r²SCAN0 run on cubic antiperovskite Ca3SnO, (110) plane strained biaxially by +1.5% finished: volume = 22.8 Å³ per atom [measured: unstrained Ca3SnO (Pm-3m): volume = 22.59 Å³/atom (diffraction)]